{"compound": "orthorhombic NaFeWO5", "space_group": "P212121, no. 19", "method": "r2SCAN+rVV10", "formation energy [eV/atom]": -2.1}
{"compound": "CsCu3TiS4", "space_group": "P2", "method": "r2SCAN+rVV10", "formation energy [eV/atom]": -1.0}
{"compound": "Rb2LiScSb2", "space_group": "P-4m2", "method": "r2SCAN", "formation energy [eV/atom]": -0.8}
{"compound": "tetragonal LiSr2NiO4", "space_group": "I4/mmm, no. 139", "method": "r2SCAN+U", "formation energy [eV/atom]": -2.2}
{"compound": "SiI2ClF5", "space_group": "Cm", "method": "r2SCAN+D4", "formation energy [eV/atom]": -2.0}
{"compound": "α-yttrium sulfofluoride", "method": "HSE06", "formation energy [eV/atom]": -3.2}
{"compound": "orthorhombic Rb2MnF5", "space_group": "Cmc21, no. 36", "method": "r2SCAN+U", "formation energy [eV/atom]": -3.0}
{"compound": "AsCl5", "space_group": "R-3m", "method": "r2SCAN+D4", "formation energy [eV/atom]": -0.6}
{"compound": "monoclinic magnesium metaborate", "space_group": "C2/c, no. 15", "method": "r2SCAN", "formation energy [eV/atom]": -2.7}
{"compound": "Tl3(CO3)F", "space_group": "P63/m", "method": "r2SCAN", "formation energy [eV/atom]": -1.4}
{"compound": "trigonal LiAl(CO3)2", "space_group": "P-31c, no. 163", "method": "HSE06", "formation energy [eV/atom]": -2.0}
{"compound": "monoclinic Cu2SiSe3", "space_group": "Cc, no. 9", "method": "r2SCAN", "formation energy [eV/atom]": -0.4}
{"compound": "LiMn2Zn2P3", "space_group": "Cm", "method": "r2SCAN+rVV10", "formation energy [eV/atom]": -0.5}
{"compound": "orthorhombic Na2ZnH4", "space_group": "Fddd, no. 70", "method": "PBE", "formation energy [eV/atom]": -0.2}
{"compound": "Pt5SiSb", "space_group": "P4/mmm", "method": "r2SCAN", "formation energy [eV/atom]": -0.4}
{"compound": "Mn3C4Sb", "space_group": "C2/m", "method": "r2SCAN+rVV10", "formation energy [eV/atom]": 0.2}
{"compound": "rhombohedral Ca3HfTe2Br6", "space_group": "R-3m, no. 166", "method": "r2SCAN+rVV10", "formation energy [eV/atom]": -2.0}
{"compound": "trigonal ordered Sr0.5Ca2.5P2", "space_group": "P-3m1, no. 164", "method": "HSE06", "formation energy [eV/atom]": -1.2}
{"compound": "FeAlBr6", "space_group": "R3", "method": "r2SCAN", "formation energy [eV/atom]": -1.0}
{"compound": "orthorhombic Cs2PdBi2", "space_group": "Cmcm, no. 63", "method": "r2SCAN+rVV10", "formation energy [eV/atom]": -0.5}
{"compound": "orthorhombic Cs2AgAsCl6", "space_group": "Amm2, no. 38", "method": "r2SCAN+rVV10", "formation energy [eV/atom]": -1.5}
{"compound": "monoclinic Cs2Mg(TeO3)2", "space_group": "C2, no. 5", "method": "r2SCAN+rVV10", "formation energy [eV/atom]": -1.7}
{"compound": "trigonal Ni2OF2", "space_group": "P-3m1, no. 164", "method": "r2SCAN+rVV10", "formation energy [eV/atom]": -1.8}
{"compound": "tetragonal Tl2MoCl5", "space_group": "I4/mcm, no. 140", "method": "r2SCAN+U+rVV10", "formation energy [eV/atom]": -1.0}
{"compound": "rhombohedral Hf2F", "space_group": "R-3m, no. 166", "method": "r2SCAN+rVV10", "formation energy [eV/atom]": -1.6}
{"compound": "tetragonal LiMgMn2Te4", "space_group": "I-4, no. 82", "method": "r2SCAN", "formation energy [eV/atom]": -0.7}
{"compound": "monoclinic dicesium uranyl tetrabromide", "space_group": "P21/c, no. 14", "method": "r2SCAN", "formation energy [eV/atom]": -2.3}
{"compound": "rhombohedral lutetium oxide chloride", "space_group": "R-3m, no. 166", "method": "r2SCAN+rVV10", "formation energy [eV/atom]": -3.4, "experiment": "formation enthalpy -987.3 kJ/mol, or -3.411 eV/atom (solution calorimetry in 1.000 N HCl)"}
{"compound": "orthorhombic U3Fe4Ge4", "space_group": "Immm, no. 71", "method": "r2SCAN", "formation energy [eV/atom]": -0.3}
{"compound": "CoFe2HfO6", "space_group": "R3", "method": "r2SCAN+U", "formation energy [eV/atom]": -2.2}
{"compound": "orthorhombic TiSi2O6", "space_group": "Fdd2, no. 43", "method": "r2SCAN", "formation energy [eV/atom]": -3.1}
{"compound": "Ba2NdFeO5", "space_group": "P21/m", "method": "r2SCAN+U", "formation energy [eV/atom]": -2.8}